## SrMgPd (No. 62)
r²SCAN results
electron phonon coupling lambda: 0.19
three lowest branches share of lambda: 18 %
superconducting temperature: 0.00 K
superconducting temperature anisotropic: 0.00 K
Sommerfeld coefficient with phonon enhancement: 3.4 mJ/(K² mol of formula units)
states of both spins at Fermi level: 0.40 per eV per atom

## Ti$_3$Mn$_2$Ag (No. 123)
r²SCAN results
electron phonon coupling lambda: 0.32
three lowest branches share of lambda: 23 %
superconducting temperature: 0.00 K
superconducting temperature anisotropic: 0.00 K
Sommerfeld coefficient with phonon enhancement: 9.4 mJ/(K² mol of formula units)
states of both spins at Fermi level: 0.50 per eV per atom

## YZnSn (No. 194)
PBEsol + SOC results
electron phonon coupling lambda: 0.13
three lowest branches share of lambda: 10 %
superconducting temperature: 0.00 K
superconducting temperature anisotropic: 0.00 K
Sommerfeld coefficient with phonon enhancement: 1.4 mJ/(K² mol of formula units)
states of both spins at Fermi level: 0.17 per eV per atom

## Y$_2$AgAu$_3$Al$_4$ (No. 115)
r²SCAN results
electron phonon coupling lambda: 0.40
three lowest branches share of lambda: 20 %
superconducting temperature: 0.23 K
superconducting temperature anisotropic: 0.26 K
superconducting temperature by McMillan's formula: 0.28 K
superconducting temperature by Allen and Dynes formula: 0.29 K

## SrNiSn$_3$ (No. 107)
r²SCAN results
electron phonon coupling lambda: 0.33
three lowest branches share of lambda: 28 %
superconducting temperature: 0.00 K
superconducting temperature anisotropic: 0.00 K
Sommerfeld coefficient with phonon enhancement: 5.6 mJ/(K² mol of formula units)
states of both spins at Fermi level: 0.35 per eV per atom
experimental value: superconducting temperature 5 K

## PdPtAuIn (No. 47)
r²SCAN results
electron phonon coupling lambda: 0.13
three lowest branches share of lambda: 38 %
superconducting temperature: 0.00 K
superconducting temperature anisotropic: 0.00 K
Sommerfeld coefficient with phonon enhancement: 1.6 mJ/(K² mol of formula units)
states of both spins at Fermi level: 0.15 per eV per atom

## ruthenium (Ru) (No. 194)
r²SCAN results
electron phonon coupling lambda: 0.89
three lowest branches share of lambda: 44 %
superconducting temperature: 10 K
superconducting temperature anisotropic: 10 K
superconducting temperature by McMillan's formula: 10 K
superconducting temperature by Allen and Dynes formula: 11 K
experimental value: Ru (hcp, P63/mmc): electron–phonon coupling constant 0.47; Ru (hexagonal, P63/mmc): superconducting temperature 0.49 K (zero magnetic field)

## CuAu-type NaBi
PBEsol + SOC results
electron phonon coupling lambda: 0.47
three lowest branches share of lambda: 93 %
superconducting temperature: 0.37 K
superconducting temperature anisotropic: 0.78 K
superconducting temperature by McMillan's formula: 0.41 K
superconducting temperature by Allen and Dynes formula: 0.42 K
experimental value: electron–phonon coupling constant 0.62 (tetragonal, by McMillan's formula, heat capacity with McMillan formula), superconducting temperature 2.25 K (L1_0)

## Ti$_3$Ni$_4$Zn (No. 166)
r²SCAN results
electron phonon coupling lambda: 0.87
three lowest branches share of lambda: 46 %
superconducting temperature: 5.0 K
superconducting temperature anisotropic: 5.4 K
superconducting temperature by McMillan's formula: 5.4 K
superconducting temperature by Allen and Dynes formula: 5.7 K

## Sc6InS4 (Cmcm)
r²SCAN results
electron phonon coupling lambda: 0.38
three lowest branches share of lambda: 16 %
superconducting temperature: 0.19 K
superconducting temperature anisotropic: 0.24 K
superconducting temperature by McMillan's formula: 0.22 K
superconducting temperature by Allen and Dynes formula: 0.23 K

## Sc$_3$S$_4$ (No. 12)
r²SCAN results
electron phonon coupling lambda: 0.27
three lowest branches share of lambda: 13 %
superconducting temperature: 0.00 K
superconducting temperature anisotropic: 0.16 K
Sommerfeld coefficient with phonon enhancement: 6.4 mJ/(K² mol of formula units)
states of both spins at Fermi level: 0.31 per eV per atom

## holmium dodecaboride (HoB$_{12}$) (No. 225)
r²SCAN results
electron phonon coupling lambda: 0.29
three lowest branches share of lambda: 24 %
superconducting temperature without 4f moments: 0.00 K
superconducting temperature anisotropic without 4f moments: 0.00 K
Sommerfeld coefficient with phonon enhancement: 2.9 mJ/(K² mol of formula units)
states of both spins at Fermi level: 0.07 per eV per atom

## Fe5Al2 (R-3m)
GGA-PBEsol results
electron phonon coupling lambda (carriers by spin, minority): 0.37
transport electron phonon coupling (carriers by spin, minority): 0.39

## HoRhGe2 (Immm)
r²SCAN results
electron phonon coupling lambda: 0.34
three lowest branches share of lambda: 19 %
superconducting temperature without 4f moments: 0.00 K
superconducting temperature anisotropic without 4f moments: 0.00 K
Sommerfeld coefficient with phonon enhancement: 3.0 mJ/(K² mol of formula units)
states of both spins at Fermi level: 0.24 per eV per atom

## YIr$_3$B$_2$ (No. 191)
PBEsol + SOC results
electron phonon coupling lambda: 0.83
three lowest branches share of lambda: 62 %
superconducting temperature: 4.5 K
superconducting temperature anisotropic: 5.3 K
superconducting temperature by McMillan's formula: 5.1 K
superconducting temperature by Allen and Dynes formula: 5.3 K

## lanthanum ditelluride (LaTe$_2$) (No. 28)
PBEsol + SOC results
electron phonon coupling lambda: 0.59
three lowest branches share of lambda: 45 %
superconducting temperature: 0.96 K
superconducting temperature anisotropic: 2.0 K
superconducting temperature by McMillan's formula: 1.1 K
superconducting temperature by Allen and Dynes formula: 1.2 K

## ThHg$_2$ (No. 194)
PBEsol + SOC results
electron phonon coupling lambda: 0.27
three lowest branches share of lambda: 25 %
superconducting temperature: 0.00 K
superconducting temperature anisotropic: 0.00 K
Sommerfeld coefficient with phonon enhancement: 3.7 mJ/(K² mol of formula units)
states of both spins at Fermi level: 0.41 per eV per atom

## Hf$_2$ZrN (No. 65)
r²SCAN results
electron phonon coupling lambda: 0.30
three lowest branches share of lambda: 30 %
superconducting temperature: 0.00 K
superconducting temperature anisotropic: 0.00 K
Sommerfeld coefficient with phonon enhancement: 4.7 mJ/(K² mol of formula units)
states of both spins at Fermi level: 0.39 per eV per atom

## ScZr$_3$Sn$_2$C$_2$ (No. 156)
r²SCAN results
electron phonon coupling lambda: 0.35
three lowest branches share of lambda: 28 %
superconducting temperature: 0.00 K
superconducting temperature anisotropic: 0.22 K
Sommerfeld coefficient with phonon enhancement: 9.1 mJ/(K² mol of formula units)
states of both spins at Fermi level: 0.36 per eV per atom

## HfAsS (Immm)
PBEsol + SOC results
electron phonon coupling lambda: 0.17
three lowest branches share of lambda: 20 %
superconducting temperature: 0.00 K
superconducting temperature anisotropic: 0.00 K
Sommerfeld coefficient with phonon enhancement: 0.99 mJ/(K² mol of formula units)
states of both spins at Fermi level: 0.12 per eV per atom

## Mn$_2$Ga$_2$Si (No. 164)
GGA-PBEsol results
electron phonon coupling lambda (carriers by spin, minority): 0.50
transport electron phonon coupling (carriers by spin, minority): 0.50

## ZrNiAl-type YPdAl
r²SCAN results
electron phonon coupling lambda: 0.51
three lowest branches share of lambda: 26 %
superconducting temperature: 1.0 K
superconducting temperature anisotropic: 1.2 K
superconducting temperature by McMillan's formula: 1.2 K
superconducting temperature by Allen and Dynes formula: 1.2 K

## Ca$_3$Ni$_7$Zn$_2$ (No. 166)
r²SCAN results
electron phonon coupling lambda: 0.23
three lowest branches share of lambda: 12 %
superconducting temperature: 0.00 K
superconducting temperature anisotropic: 0.00 K
Sommerfeld coefficient with phonon enhancement: 26 mJ/(K² mol of formula units)
states of both spins at Fermi level: 0.74 per eV per atom

## Ti$_2$Ta$_2$In (No. 139)
r²SCAN results
electron phonon coupling lambda: 0.53
three lowest branches share of lambda: 32 %
superconducting temperature: 1.5 K
superconducting temperature anisotropic: 1.7 K
superconducting temperature by McMillan's formula: 1.6 K
superconducting temperature by Allen and Dynes formula: 1.7 K

## ZrMnP (No. 62)
GGA-PBEsol results
electron phonon coupling lambda (carriers by spin, minority): 0.35
transport electron phonon coupling (carriers by spin, minority): 0.35

## Ca$_6$RhAg$_2$ (No. 189)
r²SCAN results
electron phonon coupling lambda: 0.15
three lowest branches share of lambda: 33 %
superconducting temperature: 0.00 K
superconducting temperature anisotropic: 0.00 K
Sommerfeld coefficient with phonon enhancement: 10 mJ/(K² mol of formula units)
states of both spins at Fermi level: 0.43 per eV per atom

## CoPd (No. 63)
GGA-PBEsol results
electron phonon coupling lambda (carriers by spin, minority): 0.73
transport electron phonon coupling (carriers by spin, minority): 0.81

## NbGa$_2$Al (No. 119)
r²SCAN results
electron phonon coupling lambda: 0.08
three lowest branches share of lambda: 19 %
superconducting temperature: 0.00 K
superconducting temperature anisotropic: 0.00 K
Sommerfeld coefficient with phonon enhancement: 1.3 mJ/(K² mol of formula units)
states of both spins at Fermi level: 0.13 per eV per atom

## CaPd$_2$P$_2$ (No. 139)
r²SCAN results
electron phonon coupling lambda: 0.47
three lowest branches share of lambda: 35 %
superconducting temperature: 0.78 K
superconducting temperature anisotropic: 1.1 K
superconducting temperature by McMillan's formula: 0.91 K
superconducting temperature by Allen and Dynes formula: 0.93 K
experimental value: electron–phonon coupling constant 0.46 (single crystal, by McMillan's formula), superconducting temperature 1 K (ThCr2Si2 type)

## Co$_3$Pd (No. 194)
GGA-PBEsol results
electron phonon coupling lambda (carriers by spin, minority): 0.34
transport electron phonon coupling (carriers by spin, minority): 0.35

## BaPt3Cu2 (P6/mmm)
r²SCAN results
electron phonon coupling lambda: 0.21
three lowest branches share of lambda: 28 %
superconducting temperature: 0.00 K
superconducting temperature anisotropic: 0.00 K
Sommerfeld coefficient with phonon enhancement: 5.3 mJ/(K² mol of formula units)
states of both spins at Fermi level: 0.31 per eV per atom

## ScZrBi (No. 129)
PBEsol + SOC results
electron phonon coupling lambda: 0.47
three lowest branches share of lambda: 37 %
superconducting temperature: 0.56 K
superconducting temperature anisotropic: 0.64 K
superconducting temperature by McMillan's formula: 0.70 K
superconducting temperature by Allen and Dynes formula: 0.72 K